Simulation summary

When rhombohedral AgRhSe2 (space group R-3m) is calculated with HSE06, the calculated band gap Eg is 0.4 eV.
When CaVO3 (space group Imma) is calculated with r²SCAN, the heat of formation is -3.0 eV/atom.
We ran r²SCAN on hexagonal LuRhBi (space group P-62m) and found that its net spin moment is 0.0 μB per atom.
We ran r²SCAN on CrB-type HfAl and found that its calculated density is 9.09 g/cm3, its energy above the lowest-energy combination of other phases is 20 meV/atom, its cohesive energy is 5.43 eV/atom and its total DOS at the Fermi energy is 0.51 per eV per atom. In the lab, it shows a density of 8.97 g/cm³ (Bf type, powder, directly measured density).
We ran PBEsol on LaNiReO6 (space group P21/m) and found that its heat of formation is -2.0 eV/atom.
We ran HSE06 on trigonal Ba8Hf3Nb4O24 (space group P-3m1) and found that its volume per atom is 14 Å³/atom.
When foordite (SnNb2O6) is calculated with r²SCAN, the calculated density is 5.67 g/cm3, the energy above the lowest-energy combination of other phases is -29 meV/atom and the cohesive energy is 6.27 eV/atom.
We ran r²SCAN on monoclinic Li2Mg2GeO5 (space group P2_1) and found that its net spin moment is 0.0 μB per atom.
We ran r²SCAN on triclinic (H3O)H2SO4(HSO4)·H2O (space group P1) (no spin) and found that its volume per atom is 10 Å³/atom. When H4SO5 (P21/c) is measured, the volume is 9.63 Å³/atom (160 K, diffraction).
We ran r²SCAN on orthorhombic HgTe (space group Pnma) and found that its calculated density is 7.74 g/cm3, its energy above the lowest-energy combination of other phases is 82 meV/atom and its cohesive energy is 1.48 eV/atom. Measurements on HgTe (F-43m) find a cohesive energy of 71.7 kcal/mol. Measurements on HgTe (zincblende, F-43m) find a density of 8.12 g/cm³ (300 K).
When NaReO4 (space group F-43m) is calculated with r²SCAN, the shear modulus is 2 GPa and the Young's modulus of elasticity is 6 GPa.
We ran r2SCAN+U on cubic FeScF8 (space group Fm-3m) and found that its calculated density is 3.37 g/cm3 and its energy above the lowest-energy combination of other phases is 163 meV/atom.